Computed values

CuPd$_{5}$As (space group P4/mmm)
functional: SevenNet-0 (machine-learned potential)
formation enthalpy: -0.26 eV/atom

Zn$_{6}$SnO$_{8}$ (space group Fm-3m)
functional: DFT (r2SCAN)
formation enthalpy: -1.54 eV/atom

strontium disilicide (space group Pnma)
functional: DFT (r2SCAN)
formation enthalpy: -0.39 eV/atom
expt.: SrSi2 (I41/amd): formation enthalpy -120.9 kJ/mol, or -0.4177 eV/atom (298 K, Knudsen effusion mass spectrometry and weight loss)

Al$_{2}$GaP$_{3}$Ge$_{3}$S$_{3}$ (space group P31m)
functional: DFT (LDA)
formation enthalpy: -0.44 eV/atom

Ba$_{4}$SbI$_{2}$Cl$_{3}$ (space group Cm)
functional: DFT (LDA)
remark: doubtful: it includes the strain energy of another functional's geometry
formation enthalpy: -2.10 eV/atom

ordered BeZn$_{2}$STe$_{1.5}$Se$_{0.5}$ (space group C2)
functional: r²SCAN+D3(BJ)
remark: doubtful: it includes the strain energy of another functional's geometry
formation enthalpy: -0.68 eV/atom

ZnCAs$_{2}$ (space group R-3m)
functional: PET-MAD-S 1.6 (machine-learned potential)
formation enthalpy: 0.74 eV/atom

Mo$_{2}$WAl$_{9}$ (space group Fmmm)
functional: vdW-DF2
formation enthalpy: -0.23 eV/atom

Na$_{2}$CuRhCl$_{6}$ (space group R3)
functional: optB88-vdW
remark: doubtful: it includes the strain energy of another functional's geometry
formation enthalpy: -1.26 eV/atom

ZrWTi$_{2}$Si$_{4}$ (space group Pm)
functional: DFT-PBEsol
formation enthalpy: -0.67 eV/atom

AgCu$_{3}$Pt$_{2}$ (space group P3m1)
functional: DFT (r2SCAN)
formation enthalpy: -0.08 eV/atom

ordered Ge$_{0.25}$Si$_{0.75}$ (space group Cmme)
functional: SOGGA
formation enthalpy: 0.11 eV/atom

KTlS (space group P3m1)
functional: rSCAN
remark: doubtful: it includes the strain energy of another functional's geometry
formation enthalpy: -0.86 eV/atom

Ti2HfVGe2 (space group P-4m2)
functional: vdW-DF3-opt2
formation enthalpy: -0.51 eV/atom

TaPt$_{2}$S$_{2}$Se$_{4}$ (space group P3m1)
functional: hybrid DFT (HSE06)
remark: doubtful: it includes the strain energy of another functional's geometry
formation enthalpy: -0.62 eV/atom

Cd$_{2}$Zn$_{4}$Se$_{4}$STe (space group P1)
functional: r²SCAN+D3(BJ)-ATM
remark: doubtful: it includes the strain energy of another functional's geometry
formation enthalpy: -0.77 eV/atom

SrCaTe2 (space group P4/mmm)
functional: DFT-PBEsol
formation enthalpy: -1.67 eV/atom

Sr$_{3}$W$_{2}$O$_{9}$ (space group R-3m)
functional: DFT-PBEsol
formation enthalpy: -2.76 eV/atom

NaAgPtH$_{6}$ (space group P312)
functional: DFT (r2SCAN)
formation enthalpy: -0.15 eV/atom

CuGeAsSe (space group R3m)
functional: DFT (LDA)
formation enthalpy: -0.13 eV/atom

ordered TiTa$_{0.5}$Nb$_{0.5}$C$_{2}$ (space group Pmmm)
functional: DFT-PBEsol
formation enthalpy: -0.84 eV/atom

Sc$_{2}$Ti$_{3}$N$_{4}$ (space group P-3m1)
functional: optB88-vdW
formation enthalpy: -1.87 eV/atom

LaIrAsO (space group P4/nmm)
functional: r²SCAN+rVV10
formation enthalpy: -2.07 eV/atom

TaW$_{3}$ (space group P4/mmm)
functional: DFT-PBEsol
formation enthalpy: -0.09 eV/atom